DFT results

Crystal & Symmetry & System & Method & Remark & Volume per atom [Å³/atom] & experiment \\
\hline
trigonal GeSi3C3Sn & P3m1 & - & GGA-PBEsol & - & 13.9 & - \\
C9H9NO2 & P-1 & -2.4% biaxial strain in the (001) plane & rVV10 & - & 8.5 & unstrained C9H9NO2 (P-1): volume = 9.22 Å³/atom (150 K, diffraction) \\
monoclinic CdSbSe2I & C2/m & - & SevenNet-0 (machine-learned potential) & - & 31.6 & - \\
orthorhombic GaSeS & Pmna & - & GGA-PBEsol & doubtful: it relaxed to a cell whose proportions differ from the given one's by over 8% & 23.3 & - \\
tetragonal ordered PbS0.4Se0.2Te0.4 & I4mm & at p = 6 GPa & HSE & - & 27.5 & - \\
Ta3W2Nb & Cmmm & - & PET-OMat-S (machine-learned potential) & - & 17.4 & - \\
cubic RuPrNaH6 & F-43m & - & GGA-PBEsol & - & 9.9 & - \\
hexagonal Sn6CuSb2 & P-62m & - & GGA-PBEsol & - & 25.2 & - \\
C5H13O3P & P21/c & - & rVV10 & - & 8.8 & volume = 8.98 Å³/atom (100 K, diffraction) \\
Tm3PbC & Pm-3m & - & GGA-PBEsol & - & 22.4 & - \\
cubic TiTlAg3S4 & P-43m & - & BLYP & - & 29.3 & - \\
orthorhombic AgCsO2 & Pmmm & - & GGA-PBEsol & - & 19.1 & - \\
cubic CuPt2 & Fd-3m & - & GGA-PBEsol & - & 15.9 & - \\
orthorhombic PdLa4O8 & Cmmm & - & r2SCAN+rVV10 & - & 14.2 & - \\
orthorhombic ordered In0.25Ga0.75P0.5Sb0.5 & Cmm2 & under uniaxial strain of -3% in the [100] direction & PET-OMat-S (machine-learned potential) & - & 26.3 & - \\
tetragonal VGeO4 & I-4 & - & MACE-MPA-0 (machine-learned potential) & doubtful: it relaxed to a cell whose proportions differ from the given one's by over 8% & 20.5 & - \\